DFT results

Calculations on Ca2VO4 (Pbam) (spins alternating (010) planes) with PBEsol yield a volume of 11.8 Å³/atom.

With MACE-MPA-0 (machine-learned potential), we obtain for tin monosulfide (P63mc, hexagonal) (remark: doubtful) a volume of 30.7 Å³/atom. Experimentally, SnS (Pnma) has a volume of 24.54 Å³/atom (diffraction).

With LDA, we obtain for SnGeSeTe (R3m, rhombohedral) (under uniaxial strain of +2% in the [0001] direction) a volume of 26.2 Å³/atom.

Calculations on BaZrIrAl (F-43m, cubic) with LDA yield a volume of 19.7 Å³/atom.

Calculations on HfCo2NiSi5 (P3m1, trigonal) (under uniaxial strain of -1.6% in the [0001] direction) with r2SCAN yield a volume of 13.7 Å³/atom.

Calculations on SrLaCu2Ge12 (I4/mmm) with PBEsol yield a volume of 20.1 Å³/atom.

Calculations on C3H2F6O4S2 (P21, monoclinic) with rVV10 yield a volume of 12.4 Å³/atom. In experiments on C3H2F6O4S2 (P21), the volume is 13.13 Å³/atom (294 K, diffraction).

With PET-OMAD-S (machine-learned potential), we obtain for WPd3Cu2 (P4/mmm, tetragonal) (-1% isotropic strain within the (001) plane) a volume of 13.6 Å³/atom.

With PBEsol, we obtain for LiZrRhPb (F-43m, cubic) a volume of 17.0 Å³/atom.

Calculations on YLuN2 (P-3m1, trigonal) (+2.4% isotropic strain within the (0001) plane) with PBEsol yield a volume of 14.2 Å³/atom.

With r2SCAN, we obtain for Nb4VRh5 (P4/mmm) (+1.5% biaxial strain in the (001) plane) a volume of 15.4 Å³/atom.

With r2SCAN, we obtain for Fe4As3PSe4 (P1, triclinic) (P1 chemical order, 40% hetero-pairs) a volume of 15.4 Å³/atom.

With PET-OMat-S (machine-learned potential), we obtain for Al5N3PAs (Imm2, orthorhombic) a volume of 14.3 Å³/atom.

With PBEsol, we obtain for Ge3Si3N8 (R3, rhombohedral) a volume of 10.5 Å³/atom.

Calculations on ScGaNb2O8 (P-1, triclinic) with CHGNet 0.3.0+D3(BJ) (machine-learned potential) yield a volume of 11.3 Å³/atom.

With PBEsol, we obtain for Pt8Sn (I4/mmm, tetragonal) (-1.6% isotropic strain within the (110) plane) a volume of 15.3 Å³/atom.

Calculations on Y6PbGe3Si4 (P1, triclinic) (-3% isotropic strain within the (001) plane) with MACE-MPA-0 (machine-learned potential) yield a volume of 21.7 Å³/atom.

Calculations on ZnInSiN3 (Cc, monoclinic) with HSE06 yield a volume of 11.8 Å³/atom.

Calculations on K4Ta3NbO12 (Im-3m, cubic) (-1% isotropic strain within the (111) plane) with PBEsol yield a volume of 12.5 Å³/atom.

With LDA, we obtain for LiGe2P3 (Cc, monoclinic) a volume of 19.9 Å³/atom.

Calculations on Ba2CdOsO6 (Fm-3m) with AM05 yield a volume of 14.4 Å³/atom.

Calculations on indium bismuthide (P-6m2, hexagonal) (under uniaxial strain of -1% in the [0001] direction) with PBEsol yield a volume of 28.5 Å³/atom. In the lab, unstrained InBi (P4/nmm) shows a volume of 29.88 Å³/atom (diffraction).

Calculations on Ta9S8 (P1, triclinic) with r2SCAN yield a volume of 17.9 Å³/atom.

With LDA, we obtain for face-centered cubic Rn (initial structure: fcc) a volume of 54.8 Å³/atom.

Calculations on LiScO2 (R-3m) with B3LYP yield a volume of 12.6 Å³/atom.

Calculations on SnSi2 (Pm, monoclinic) with GFN1-xTB (tight binding) yield a volume of 24.6 Å³/atom.

With MACE-MPA-0+D3(BJ) (machine-learned potential), we obtain for YInCl6 (C2/c, monoclinic) a volume of 28.6 Å³/atom.

With PBEsol, we obtain for Ni2Ag4Cu3Sn3 (P3m1, trigonal) a volume of 15.6 Å³/atom.

Calculations on CsMg4SbAs2 (P4/mmm, tetragonal) (-1% isotropic strain within the (100) plane) with PBEsol yield a volume of 27.6 Å³/atom.

With SevenNet-0 (machine-learned potential), we obtain for FeCuNi5 (Imm2) a volume of 10.9 Å³/atom.

With PET-OMat-S (machine-learned potential), we obtain for TiV2CrN4 (R3m, rhombohedral) a volume of 9.0 Å³/atom.

Calculations on rock-salt cadmium oxide with PBEsol yield a volume of 13.0 Å³/atom. Experiment gives CdO (Fm-3m) a volume of 12.95 Å³/atom (diffraction).